DFT results

Gd2Zn2O2S3 [I-4m2] / DFT (PBE) / magnetization M: 0.00 μ_B/atom
RhGe3O8 [Cmmm] / DFT (r2SCAN) / magnetization M: 0.00 μ_B/atom
Sr(OCN)2 [Fdd2] / DFT (PBE) / magnetization M: 0.00 μ_B/atom
Pt6CuBe [Fm-3m] / DFT (r2SCAN) / magnetization M: 0.00 μ_B/atom
Pr2NiMnO6 [P21/c] / r2SCAN+U (remark: 4f moments left out) / magnetization M: 0.50 μ_B/atom [observed: saturation moment per atom = 0.495 μB (monoclinic double perovskite, ceramic, 10 K, SQUID magnetometry)]
H2SO4 (sulfuric acid) [C2/c] / r2SCAN+D4 / magnetization M: 0.00 μ_B/atom
CsVO2F2 [Amm2] / DFT (r2SCAN) / magnetization M: 0.00 μ_B/atom
LiI [Fm-3m] / DFT (r2SCAN) / magnetization M: 0.00 μ_B/atom
Cs2LiGdI6 [Fm-3m] / DFT (PBE) / magnetization M: 0.00 μ_B/atom
Ra3Pr4O9 [R3] / DFT (PBEsol) (remark: 4f moments left out) / magnetization M: 0.00 μ_B/atom
P4N4Cl8 [P-4] / r2SCAN+D4 / magnetization M: 0.00 μ_B/atom
ZrAl [P6mm] / DFT (r2SCAN) (remark: the magnetic order is undecided) / magnetization M: 0.01 μ_B/atom
Tl2IrS2Cl [P21/m] / DFT (r2SCAN) / magnetization M: 0.00 μ_B/atom
(P4H4)(NH3)4 [I-4] / r2SCAN+D4 / magnetization M: 0.00 μ_B/atom
MnFe2O2F4 [Pnnm] / r2SCAN+U / magnetization M: 0.00 μ_B/atom
BF3 [P212121] / r2SCAN+D4 / magnetization M: 0.00 μ_B/atom
Li2PtSn [F-43m] / DFT (r2SCAN) / magnetization M: 0.00 μ_B/atom
1T-vanadium(II) chloride / DFT (r2SCAN) / magnetization M: 0.00 μ_B/atom
Be2OF2 [Cmc21] / DFT (r2SCAN) / magnetization M: 0.00 μ_B/atom
fresnoite-type Cs2V3O8 / r2SCAN+U (remark: the magnetic order is undecided) / magnetization M: 0.08 μ_B/atom
Na5Cu4O9 [C2/m] / DFT (r2SCAN) / magnetization M: 0.00 μ_B/atom
Na2GeTeO6 [Fm-3m] / DFT (r2SCAN) / magnetization M: 0.00 μ_B/atom
GeO2 (germanium dioxide) [I4132] / DFT (PBE) / magnetization M: 0.00 μ_B/atom
Mo2N (dimolybdenum nitride) [I41/amd] / DFT (PBE) / magnetization M: 0.00 μ_B/atom
TiVMn [P4mm] / DFT (r2SCAN) / magnetization M: 0.02 μ_B/atom
YSbF8 [P2/m] / DFT (PBE) / magnetization M: 0.00 μ_B/atom
ThHfO4 [I41/amd] / r2SCAN+rVV10 / magnetization M: 0.00 μ_B/atom
CuBe2AlSe4 [Pmn21] / DFT (r2SCAN) / magnetization M: 0.00 μ_B/atom
CsMnSbSe3 [Cmc21] / r2SCAN+rVV10 / magnetization M: 0.00 μ_B/atom
LiFeF4 [C2] / DFT (PBE) / magnetization M: 0.28 μ_B/atom
RbK2YV2O8 [P-3m1] / DFT (r2SCAN) / magnetization M: 0.00 μ_B/atom
GdWB4 [Cmmm] / DFT (PBE) / magnetization M: 0.00 μ_B/atom